Calculated properties

formula	space group	case	method	mean atomic volume [Å³ per atom]	observed
cubic MgIn$_{3}$O (magnesium indium oxide)	Pm$\bar{3}$m, No. 221	-	N12	21.7	-
NiCuIn4	P4/mmm	-	SevenNet-0 (machine-learned potential)	20.9	-
ZrTiGe2O8	Immm	at 5 GPa	LDA	10.0	-
cubic Co$_{3}$Ge (cobalt germanide)	Pm$\bar{3}$m, No. 221	-	mBEEF	11.8	-
Cu2ScAlS4	I-42m	-	r2SCAN	19.5	-
TeBr3	Cm	at 1.5 GPa	r2SCAN+D3(BJ)	31.3	-
orthorhombic LaAlTa$_{2}$O$_{8}$ (lanthanum aluminum tantalum oxide)	Imm2, No. 44	-	MACE-MPA-0 (machine-learned potential)	13.4	-
rhombohedral TiZrCN	R3m, No. 160	-	rev-vdW-DF2	11.1	-
rhombohedral W-Ni-Al compound W$_{2}$NiAl$_{3}$	R$\bar{3}$m, No. 166	-	r2SCAN	13.6	-
rhombohedral aluminium nitride (AlN)	R3m, No. 160	uniaxial [0001] strain of -0.8%	PET-OMat-S (machine-learned potential)	10.6	unstrained AlN (P63mc): volume = 10.43 Å³/atom (diffraction)
rhombohedral In$_{3}$AlP$_{2}$As$_{2}$	R3m, No. 160	-	r2SCAN+D4	25.4	-
orthorhombic NbW$_{2}$C (niobium tungsten carbide)	Cmcm, No. 63	-	vdW-DF3-opt1	13.3	-